crystal & space group & case & observed & method & computed band gap Eg [eV] \\
\hline
ScAlCO & P6_3mc & - & - & hybrid DFT (HSE06) & 2.2 \\
VCoSi & F-43m & ε_biax = +1.6% in the (001) plane & - & hybrid DFT (HSE06) & 1.3 \\
MgCdSSe & P3m1 & - & - & mBJ & 2.7 \\
Mg2PtCu & Fm-3m & - & - & SCAN+rVV10 & 0.0 \\
monoclinic WP2 & - & uniaxial strain ∥ [100]: +3%, transverse dimensions constant & unstrained WP2 (Cmc21): band gap 0 eV (a metal, no gap) & HSEsol & 0.0 \\
Ba3SrTa2O9 & P-3m1 & +2.4% (10-10) biaxial strain, out-of-plane dimension fixed & - & hybrid DFT (HSE06) & 5.0 \\
Zr6Ag3Al2In & Cmmm & - & - & hybrid DFT (HSE06) & 0.0 \\
KNbS3 & Amm2 & - & - & hybrid DFT (HSE06) & 0.5 \\
MgAs2 & I4_122 & - & - & DD-RSH-CAM & 1.4 \\
MgCdHg2Se4 & I-42m & -0.8% [100] uniaxial strain & - & GW (G₀W₀@r2SCAN) & 1.1 \\
Ag2Se & Cmcm & - & Ag2Se (P212121): band gap 0.2 eV (polycrystal) & GW (G₀W₀@r2SCAN) & 1.2 \\
RbCrSe2 & R3m & - & - & HSE12s & 1.5 \\